First-principles data

DFT-PBE run on VTaO4 (space group P-4m2) finished: volume = 10.2 Å³ per atom
PBE+D3(BJ) run on Hf3Zr2Se10 (space group P-3m1), +1% biaxial (0001) strain at constant perpendicular cell length finished: strain-induced change in total energy = 2.127 meV per atom, average of the two in-plane principal stresses (tension taken as positive) = 1.363 GPa
DFT-r2SCAN run on GeSiO4 (space group P321), +2% biaxial strain in the (0001) plane, other dimensions held finished: calculated direct gap Eg,dir = 4.511 eV
DFT-PBEsol run on RuMn3Se8 (space group R-3) finished: volume = 16.5 Å³ per atom
DFT-PBE run on cubic SrTiO3, +0.8% [111] uniaxial strain finished: strain-induced change in total energy = 0.544 meV per atom, uniaxial stress σ (positive in tension) = 2.133 GPa
PBE+D4 run on BaBiO2Cl (space group Cmcm), +1% biaxial strain in the (001) plane finished: calculated bandgap = 3.38 eV [observed: unstrained BaBiO2Cl (Cmcm): band gap 3.71 eV (powder, UV-vis diffuse reflectance)]
PET-MAD-S 1.6 (machine-learned potential) run on Li2MgCd (space group Fm-3m) finished: formation energy per atom = -0.17 eV atom⁻¹
PET-OMat-S (machine-learned potential) run on MnNi2 (space group I4/mmm) finished: wavenumber of the lowest-lying optical phonon at the Brillouin zone centre (negative if imaginary) = 181.2 cm⁻¹
DFT-PBEsol run on Sb2SeTe2, free-standing 2D crystal, biaxial in-plane strain ε = +0.8% (remark: doubtful) finished: conduction band minimum below the vacuum level = 4.27 eV
DFT (LDA) run on wurtzite AlP finished: calculated bandgap = 1.79 eV [observed: AlP (F-43m): band gap 2.49 eV (300 K, indirect)]
DFT-PBE run on Ga2NAs (space group P-4m2) finished: volume = 17.0 Å³ per atom
rev-vdW-DF2 run on SnGe3Se4 (space group Pm), -2.4% [010] uniaxial strain (remark: doubtful) finished: effective mass of electrons = 0.39 m0
DFT-PBE run on La2Zr2O7 (space group Fd-3m), +4.5% uniaxial strain along [001] finished: harmonic mean of the directional hole effective masses = 0.819 m0, strain-induced change in total energy = 18.50 meV per atom, uniaxial stress σ (positive in tension) = 9.237 GPa
DFT-PBEsol run on Mg2CdO3 (space group Immm), ε_biax = +1.5% in the (001) plane finished: volume = 10.9 Å³ per atom
DFT-PBEsol run on InNbO4 (space group Cmmm) finished: harmonic mean of the directional hole effective masses = 1.919 m0
rev-vdW-DF2 run on TaMoSe2Te2 (space group P-6m2), ε_biax = +2.4% in the (0001) plane finished: volume = 24.3 Å³ per atom